NiO [I4/m]; r2SCAN+U; shear modulus: 22 GPa; Young's modulus: 60 GPa; vs experiment: NiO (Fm-3m): shear modulus 90.77 GPa (single crystal, 298 K), Young's modulus 231.9 GPa (single crystal, 298 K)
NiIrAsSe₃ [Pc]; r2SCAN meta-GGA; largest atomic moment: 1.16 μB; magnetisation: 0.00 T; lead of parallel spins over the best other order: -86 meV per magnetic atom
VW₄ [I4/m]; r2SCAN meta-GGA; density: 17.02 g/cm³; energy above competing phases: 4 meV/atom; cohesive energy: 7.38 eV/atom; states at Fermi level: 0.38 per eV per atom
CdSnN₂ [R-3m]; r2SCAN+rVV10; density: 7.27 g/cm³; cohesive energy: 3.37 eV/atom
BaZrGe3O9 [P-6c2]; HSE06 hybrid DFT; calculated band gap: 5.56 eV
CuInSi4P4 [P1]; r2SCAN meta-GGA; formation energy: -0.22 eV per atom
Ca₂AgCd₃As₄ [Pm]; r2SCAN meta-GGA; formation energy: -0.65 eV per atom
BaSr₄O₅ [P6₃/mmc]; HSE06 hybrid DFT; calculated least direct gap: 4.61 eV
BeCoAlO₄ [Pnma]; HSE06 hybrid DFT; calculated least direct gap: 4.18 eV
Rh₅In₄Al [C2/m], (31-2) slab; RPBE; adsorption energy of O by RPBE: 0.28 eV; adsorption energy of CO by RPBE: -1.58 eV; adsorption energy of O less that of CO by RPBE: 1.86 eV
Ni2CuAl3 [Cmmm]; r2SCAN meta-GGA; formation energy: -0.54 eV per atom
CuZnBeAlTe₄ [I-4]; r2SCAN meta-GGA; density: 5.31 g/cm³; energy above competing phases: 7 meV/atom; cohesive energy: 3.19 eV/atom
CaCdNb₂O₇ [Ima2]; DFT (PBEsol); calculated band gap: 2.56 eV
Rb₂Zn₂ThSeS₄ [Cmc2₁]; r2SCAN meta-GGA; volume: 27.8 Å³ per atom
TlTiTaO₆ [P2₁/c], (10-1) slab; r2SCAN+U; ionization energy: 7.07 eV
Fe2CoGe [Cmcm]; r2SCAN meta-GGA; mean surface energy of the equilibrium shape: 1.46 J/m²; flatness of the equilibrium shape: 1.04; elongation of the equilibrium shape: 1.18; sphericity of the equilibrium shape: 0.90; formation energy of a 5 nm particle: 0.103 eV per atom
SrAlSi [P-6m2], (10-11) slab; r2SCAN meta-GGA; surface energy: 0.74 J/m²
CsRbBa2Hf2Ta2O12 [Amm2]; r2SCAN meta-GGA; shear modulus: 51 GPa; Young's modulus: 131 GPa
AgZn₄S₄Cl [P2₁3]; r2SCAN+rVV10; density: 4.44 g/cm³; energy above competing phases: 67 meV/atom; cohesive energy: 3.20 eV/atom
CsBa₂BiI₂ [P-3m1], neutral missing I atom (VI); r2SCAN+rVV10; change of the net moment by a vacancy: 1 μB
Ba₆Ti₅OS₁₅ [C222₁]; r2SCAN meta-GGA; density: 4.08 g/cm³; energy above competing phases: -7 meV/atom; cohesive energy: 5.17 eV/atom
Bi2MgCd2I3Br9 [P31m]; HSEsol; calculated band gap: 3.26 eV
Be₁₉SiS₁₉ [P3], (10-10) slab; r2SCAN meta-GGA; surface energy: 0.88 J/m²
tetragonal Sr₈Fe₈O₂₃; r2SCAN meta-GGA; bulk modulus: 159 GPa
Zn3InAl5Se12 [C2]; r2SCAN+rVV10; volume: 24.3 Å³ per atom
Sr₂CuO₂(O₂) [P-1], (1-10) slab; r2SCAN+U+rVV10; surface energy: 0.83 J/m²
η-carbide-type Ti₄Ir₂O, (111) slab; r2SCAN meta-GGA; surface energy: 2.29 J/m²
Sr₃VO₅ [P4/ncc]; r2SCAN meta-GGA (remark: the magnetic order is undecided); largest atomic moment: 0.71 μB; magnetisation: 0.08 T; lead of parallel spins over the best other order: 0.0 meV per magnetic atom
Sc₃Mo₂Tl₂B₈ [P-6m2]; r2SCAN meta-GGA; formation energy: -0.56 eV per atom
AuGaTe₂ [P-4m2]; r2SCAN+rVV10; density: 7.30 g/cm³; energy above competing phases: 60 meV/atom; cohesive energy: 3.16 eV/atom; states at Fermi level: 0.04 per eV per atom
SmFe2Si2 [I4/mmm], no spin; r2SCAN meta-GGA; volume: 15.2 Å³ per atom
Mg₅TeSe₃S [R3m]; HSE06+D3; magnetic moment: 0.00 μB per atom